Calculated properties

According to MACE-MPA-0 (machine-learned potential), Nb2MnSi2 [P4/mbm, no. 127] (remark: not the ground state) has a volume of 14.7 Å3/atom.

According to DFT-PBEsol, KNaSmNbO5 [P4/nmm, no. 129] has a volume of 14.6 Å3/atom.

At the DFT-PBEsol level, Sr6Zn5Al [Cmmm, no. 65] shows a volume of 28.3 Å3/atom.

According to PET-MAD-S 1.6 (machine-learned potential), Ga2In8As3PSb6 [Pm, no. 6] has a volume of 30.8 Å3/atom.

At the DFT-PBEsol level, antiperovskite Ca3SnO [Pm-3m, no. 221] shows a volume of 21.8 Å3/atom. Measurements on Ca3SnO (Pm-3m) find a volume of 22.59 Å³/atom (diffraction).

According to PET-OMat-S (machine-learned potential), Mn3Zn2Ga2 [C2/m] has a volume of 13.9 Å3/atom.

According to DFT-PBEsol, ErPdGa [Pnma, no. 62] has a volume of 19.0 Å3/atom.

According to MACE-MPA-0 (machine-learned potential), HfTi2Al2 [P4/mbm, no. 127] has a volume of 17.4 Å3/atom.

At the PET-MAD-S 1.6 (machine-learned potential) level, Nb2Sn3 [Cmce] shows a volume of 21.3 Å3/atom.

According to DFT-PBEsol, Ca2SnSe4 [Pbam] has a volume of 25.5 Å3/atom.

According to SCAN+rVV10, MgSnO2 [Pmm2] has a volume of 16.6 Å3/atom.

At the SevenNet-l3i5 (machine-learned potential) level, Ag2Ga2S3O [C2, no. 5] shows a volume of 19.9 Å3/atom.